{"formula": "C54 TiSi2", "sg": "Fddd", "case": "(100) surface, 4.8 Å film", "xc": "PBEsol", "specific surface energy [J m⁻²]": 2.22}
{"formula": "InAl2P3", "sg": "#156", "xc": "r2SCAN", "calculated lowest direct band-gap energy E_dir [eV]": 2.437}
{"formula": "InGa3O6", "sg": "Cm", "xc": "PBEsol", "length of lattice vector a [Å]": 12.60, "lattice constant b [Å]": 3.141, "c lattice constant [Å]": 5.942, "ρ_calc [g/cm^3]": 6.088, "average nearest-neighbor distance [Å]": 1.888, "lattice angle β of the conventional cell [deg]": 103.0}
{"formula": "Hf4Se3Te5", "sg": "P3m1", "case": "P substituting for Se (site 3 of 3), 11.1% P", "xc": "LDA", "density of electronic states g(E) within roughly 0.4 eV on either side of the Fermi level [states/eV per atom]": 0.254}
{"formula": "MoSTe", "sg": "#8", "case": "two-dimensional (2D) nanosheet, 1 layer", "xc": "LDA", "remark": "doubtful: it includes the strain energy of another functional's geometry", "ΔHf [eV atom⁻¹]": -0.64}
{"formula": "Ir3Rh", "sg": "#139", "case": "(100)-oriented surface, 5.7 Å film", "xc": "LDA", "calculated band-gap energy [eV]": 0.00}
{"formula": "MgZnO2", "sg": "R3m", "case": "(11-20) surface, 9.8 Å film", "xc": "HSE06@PBE", "calculated lowest direct band-gap energy E_dir [eV]": 3.627, "lab value": "MgZnO2 (alloy, P63mc): band gap 4.5 eV (film)"}
{"formula": "NbW3B4", "sg": "#38", "xc": "vdW-DF-cx", "density of electronic states g(E) within roughly 0.4 eV on either side of the Fermi level [states/eV per atom]": 0.370}
{"formula": "Ir2P", "sg": "Fm-3m", "case": "(111) surface, 6.5 Å film", "xc": "PBE", "specific surface energy [J m⁻²]": 1.83}
{"formula": "PtNiGeSi", "sg": "#31", "case": "(100)-oriented surface, 3.5 Å film", "xc": "SevenNet-l3i5 (machine-learned potential)", "specific surface energy [J m⁻²]": 0.93}
{"formula": "magnesium metasilicate", "sg": "#12", "case": "(100)-oriented surface, 18.8 Å film", "xc": "LAK", "ionization potential (IP) [eV]": 8.13}
{"formula": "zinc(II) selenide", "sg": "#129", "case": "two-dimensional (2D) nanosheet, 1 layer", "xc": "LDA", "ionization potential (IP) [eV]": 6.11, "lab value": "ZnSe (F-43m): ionisation energy 6.7 eV (approximate)"}